Simulation summary

With DFT-PBE, we obtain for orthorhombic yttrium scandium gallium nitride YScGaN3 (Imm2) a calculated smallest direct gap of 1.654 eV.
With GW (G₀W₀@PBE), we obtain for 2H-CuGaO2 (P63/mmc) a calculated smallest direct gap of 3.040 eV. Measurements on CuGaO2 (Pna21) find a band gap of 1.47 eV (powder, diffuse reflectance absorption edge).
With PET-MAD-S 1.6+D3(BJ) (machine-learned potential), we obtain for trigonal indium aluminum arsenide In5AlAs6 (P3m1) ((0001)-plane biaxial strain: -2.25%) a strain energy of 10.90 meV/atom and an average in-plane stress (tensile positive) of -2.944 GPa.
With WC, we obtain for ZrOS (F-43m) a calculated smallest direct gap of 1.519 eV.
Calculations on CaCu5-type Co5Y ((0001)-plane biaxial strain: -1%) with DFT-PBEsol yield a strain perpendicular to the (0001) plane of 0.789 %.
Calculations on cubic barium lead oxide Ba3PbO (Pm-3m) (lattice fixed to that of Sr3PbO) with optB88-vdW yield a bulk modulus B of 86 GPa.
With PET-MAD-S 1.6+D3(BJ) (machine-learned potential), we obtain for trigonal ordered W0.5Mo0.5Se1.75Te0.25 (P3m1) ((0001)-plane biaxial strain: -4.5%) a strain energy of 58.16 meV/atom and an average in-plane stress (tensile positive) of -10.45 GPa.
Calculations on tetragonal intermetallic CaSc2Sn2 (P4mm) with PET-OMAD-S (machine-learned potential) yield a mean atomic volume of 33.6 Å3/atom.